{"compound": "Ta₂Te₉", "space_group": "P1̄", "method": "r2SCAN+rVV10", "lattice thermal conductivity κ_a at 300 K from r2SCAN BTE calculations [W/m-K]": 0.98, "lattice thermal cond. κ_latt ∥ b (T = 300 K, r2SCAN, Boltzmann eq.) [W/m-K]": 0.74, "c-axis lattice thermal conductivity at 300 K from the Boltzmann transport equation with r2SCAN [W/m-K]": 0.75, "MFP below which phonons contribute 50% of κ_lat at 300 K (r²SCAN, BTE) [nm]": 27.0, "directionally averaged lattice thermal conductivity κ_l at 300 K for a monoisotopic composition (Peierls–Boltzmann equation, r2SCAN) [W/m-K]": 0.92, "Γ_4ph/Γ_total of heat-carrying phonons at 300 K (r2SCAN, BTE) [%]": 13.6}
{"compound": "CaF₆Mg₂", "space_group": "C2/m", "method": "hybrid DFT (HSE06)", "theoretical minimum vertical gap between the valence and conduction bands [eV]": 9.37}
{"compound": "LaGaTeO6", "space_group": "P-31c", "method": "DFT (r2SCAN)", "modulus of rigidity [GPa]": 60, "Young's modulus E [GPa]": 158}
{"compound": "B₂CrO₆Y", "space_group": "R3̄", "method": "Boltzmann equation in r2SCAN+U", "remark": "without scattering by spins", "ratio of maximum to minimum directional lattice thermal conductivity at 300 K from the Boltzmann transport equation with r2SCAN+U": 1.21, "lowest directional κ_L at 300 K (r²SCAN+U) [W/m-K]": 10.7, "r2SCAN+U BTE lattice thermal conductivity κ_lat at 300 K, averaged over x, y and z [W/m-K]": 12.19}
{"compound": "Zr3O", "space_group": "R-3c", "method": "r2SCAN, from the optical spectrum", "intraband plasma energy ħω_p [eV]": 2.13}
{"compound": "Na2SnS3", "space_group": "Cmc21", "method": "phonons at Γ and the response to a field (r2SCAN)", "zero-frequency dielectric constant ε(0) given to AMSET": 7.3, "effective energy of the polar optical phonons [meV]": 33}
{"compound": "ordered Mg₀.₂Zn₀.₈Te", "space_group": "I4̄", "method": "DFT (r2SCAN)", "mean atomic volume [Å³ per atom]": 30}
{"compound": "Sc₆Se₅", "space_group": "C2/m", "method": "DFT (r2SCAN)", "phonon contribution to the resistivity at T = 300 K along the best-conducting axis [uOhm cm]": 108.43}
{"compound": "AgAlCd₂Te₄", "space_group": "I4̄2m", "method": "hybrid DFT (HSE06)", "theoretical minimum vertical gap between the valence and conduction bands [eV]": 1.83}
{"compound": "As₅NdO₁₅Rb₂", "space_group": "Cc", "method": "DFT (r2SCAN)", "modulus of rigidity [GPa]": 20, "Young's modulus E [GPa]": 53}
{"compound": "Ba₆Pt₂Zn", "space_group": "C2/m", "method": "DFT (r2SCAN)", "volumetric mass density [g/cc]": 5.26, "signed distance to the hull of all other phases (positive above) [meV per atom]": 106, "E_coh per atom [eV/atom]": 3.22, "density of states at the Fermi energy [per eV per atom]": 0.89}
{"compound": "Au₂CaMg₃", "space_group": "Pmc2₁", "method": "DFT (r2SCAN)", "net spin moment [μB/atom]": 0.0}
{"compound": "Bi2Sn3Te2S4", "space_group": "R-3m", "method": "r2SCAN+rVV10", "compression modulus [GPa]": 39}
{"compound": "O₄SnSr₂", "space_group": "Cmce", "method": "r2SCAN+rVV10", "formation energy [eV/atom]": -2.7}
{"compound": "CsMg₄P₃", "space_group": "P4/mmm", "method": "DFT (r2SCAN)", "net spin moment [μB/atom]": 0.0}
{"compound": "BCdLiO₃", "space_group": "P1̄", "method": "DFT (r2SCAN)", "formation energy [eV/atom]": -2.1}
{"compound": "CeCs₂O₃", "space_group": "Cmc2₁", "method": "DFT (r2SCAN)", "mean atomic volume [Å³ per atom]": 24}
{"compound": "NdAl3(BO3)4", "space_group": "R32", "method": "DFT (r2SCAN)", "formation energy [eV/atom]": -3.1}
{"compound": "CdAlSbTe", "space_group": "Pmm2", "method": "DD-RSH-CAM with spin-orbit coupling", "theoretical energy gap [eV]": 0.9}
{"compound": "FeGeNb", "space_group": "P6̄2m", "method": "DFT (r2SCAN)", "largest local moment [μB]": 2.47, "J_s [T]": 0.00, "modulus of the electron spin polarization P(E_F) [%]": 0.00, "lowest energy among non-FM spin configurations, referenced to FM [meV per magnetic atom]": -141}
{"compound": "BaAu2GeSe4", "space_group": "I222", "system": "temperature: 300", "method": "Boltzmann equation in the hybrid HSE06", "average κ_L at 300 K (HSE06, BTE) [W/m-K]": 0.58, "LTC in the most thermally resistive direction at 300 K from the phonon Boltzmann equation at the HSE06 level [W/m-K]": 0.24, "anisotropy factor κ_lat(max)/κ_lat(min) at T = 300 K from the BTE with the HSE06 hybrid functional": 3.76, "HSE06 mean relative line width of the phonon modes at 300 K from the Peierls-Boltzmann equation [%]": 3.74, "wave-like tunneling fraction of κ_L at 300 K from the Boltzmann transport equation with HSE06 [%]": 12.08}
{"compound": "gugiaite (BeCa₂O₇Si₂)", "method": "DFT (r2SCAN)", "highest longitudinal piezoelectric stress constant [C/m²]": 0.43, "highest longitudinal piezoelectric charge constant [pC/N]": 4.1, "piezoelectric voltage coefficient g_33 along the direction of its maximum [mV m/N]": 53.7, "largest shear piezoelectric strain constant [pC/N]": 10.0, "hydrostatic charge constant (d_h) [pC/N]": 0.0, "max. k_t² [%]": 1.2}
{"compound": "NdNiO3", "space_group": "Pnma", "method": "DFT (r2SCAN)", "remark": "4f levels left out", "theoretical energy gap [eV]": 0.0, "measured": "NdNiO3 (insulating perovskite, P21/c): band gap 0.2 eV (optical measurement)"}
{"compound": "BaCo₂Ge₂", "space_group": "I4/mmm", "method": "DFT (r2SCAN)", "formation energy [eV/atom]": -0.3}
{"compound": "olivine-type Mg₂S₄Si", "method": "r2SCAN+rVV10", "formation energy [eV/atom]": -1.3}
{"compound": "N₆Ti₅Zn", "space_group": "C2/m", "method": "DFT (r2SCAN)", "formation energy [eV/atom]": -1.6}
{"compound": "ordered Hg₀.₂₅Cd₀.₇₅S", "space_group": "Pmn2₁", "method": "perturbation theory (r2SCAN)", "electronic dielectric constant supplied to AMSET": 6.1}
{"compound": "Nb4CrSi3", "space_group": "I4/mcm", "system": "(100) surface", "method": "DFT (r2SCAN)", "surface energy σ [J m-2]": 2.6}
{"compound": "BiSc3Te2", "space_group": "R-3m", "method": "DFT (r2SCAN)", "compression modulus [GPa]": 66}
{"compound": "Bi2FeGaO6", "space_group": "P1", "method": "r2SCAN+U", "net spin moment [μB/atom]": 0.0}
{"compound": "Rh₂Sb₂Sr", "space_group": "P4/nmm", "method": "r2SCAN+rVV10", "remark": "the magnetic order is undecided", "largest local moment [μB]": 0.31, "J_s [T]": 0.00, "modulus of the electron spin polarization P(E_F) [%]": 0.00, "lowest energy among non-FM spin configurations, referenced to FM [meV per magnetic atom]": -1}
{"compound": "Ag2BeGeSe4", "space_group": "I-4", "method": "a photodiode's simulation (drift-diffusion, with HSE06's gap and carriers and r2SCAN's spectrum)", "remark": "for evenly absorbed light, since the calculation absorbs none", "photodetector bandwidth [GHz]": 18.28, "saturation photocurrent density [A/cm²]": 6352.3}